crystal	space group	experiment	functional	atomic volume [A^3/atom]
PrNi5	P6/mmm	volume 14.17 Å³/atom (diffraction)	optB86b-vdW	13.9
NaO6Si2V	C2/c, #15	volume 10.70 Å³/atom (diffraction)	DFT-PBE	11.0
AgAlTe2	I-42d	volume 29.31 Å³/atom (diffraction)	DFT (r2SCAN)	30.8
calcium zinc oxysulfide	P63mc, #186	-	optB88-vdW	17.4
K2AgIn3Se6	C2/c	volume 29.69 Å³/atom (293 K, diffraction)	DFT (r2SCAN)	30.7
half-Heusler HfPdSn	F-43m	volume 20.83 Å³/atom (diffraction)	PET-OMat (a learned potential that was trained on PBE), at its own relaxed structure and not DFT's	21.4
aluminum molybdate	P21/c, #14	-	HSEsol	15.0
α-As2BaZn2	Pnma, #62	volume 23.19 Å³/atom (diffraction)	DFT (LDA)	21.6
alpha-strontium aluminate	-	volume 13.71 Å³/atom (diffraction)	r²SCAN+D3	13.5
CrSi	P213	volume 12.33 Å³/atom (diffraction)	optB86b-vdW	12.0
B1 cesium fluoride	-	volume 27.11 Å³/atom (diffraction)	revPBE	31.0
erbium monosilicide	Cmcm, #63	volume 20.49 Å³/atom (diffraction)	revPBE	21.4